First-principles data

compound & symmetry & experiment & functional & remark & theoretical least direct gap [eV] \\
\hline
rutile ZnF$_2$ & - & band gap = 7.0 eV & r2SCANh & - & 5.55 \\
Tl$_4$Nb$_2$S$_{11}$ & No. 2 & - & RPBE & it relaxed far from the starting structure & 1.42 \\
AlOCl & No. 59 & - & PBE0 & - & 8.23 \\
Na$_2$In$_2$GeS$_6$ & No. 9 & band gap = 3.17 eV (powder, 298 K, UV-vis diffuse reflectance) & HSEsol & - & 3.41 \\